Computed values

[MEAM (force field)] zinc-blende silicon carbide: bulk modulus = 230 GPa [observed: bulk modulus 220 GPa (β)]
[MACE-MPA-0 (machine-learned potential)] CdZnSi2O6 (R3): bulk modulus = 105 GPa
[PBE+D3(BJ)] WSeTe (P-6m2): bulk modulus = 54 GPa
[MACE-MPA-0 (machine-learned potential)] HfCoNiSi2 (hafnium cobalt nickel silicide) (P42/mmc, no. 131): bulk modulus = 175 GPa
[PET-OMAD-S (machine-learned potential)] ScGa5N6 (scandium gallium nitride) (Cm, no. 8): bulk modulus = 171 GPa
[PET-MAD-S 1.6 (machine-learned potential)] TaVP2 (tantalum vanadium phosphide) (Pmm2, no. 25): bulk modulus = 173 GPa
[Stillinger-Weber (force field)] Hg4Se3Te (Pmm2, no. 25): bulk modulus = 49 GPa
[PBE] wurtzite aluminum arsenide: bulk modulus = 67 GPa [observed: AlAs (F-43m): bulk modulus 74 GPa (X-ray diffraction in a diamond anvil cell)]
[GFN1-xTB (tight binding)] Si5Ge7 (Cm, no. 8): bulk modulus = 77 GPa
[PBE] intermetallic TaMo (Pm-3m, no. 221): bulk modulus = 231 GPa
[LDA] orthorhombic germanium telluride (remark: doubtful: this method may have relaxed the cell to another structure than the given one): bulk modulus = 53 GPa [observed: GeTe (rhombohedral, R3m): bulk modulus 38.7 GPa (ceramic, 300 K, derived from ultrasonic sound velocities)]
[PBEsol] intermetallic CoCuAl (P3m1, no. 156): bulk modulus = 149 GPa
[PBE] intermetallic TaNb3 (Fm-3m, no. 225): bulk modulus = 177 GPa
[PET-OMat-S (machine-learned potential)] Ta5WC2N4 (Cm): bulk modulus = 302 GPa
[CHGNet 0.3.0 (machine-learned potential)] TiTaO4 (titanium tantalum oxide) (R-3m, no. 166): bulk modulus = 254 GPa
[PBEsol] SrPbSe2 (strontium lead selenide) (R-3m, no. 166): bulk modulus = 49 GPa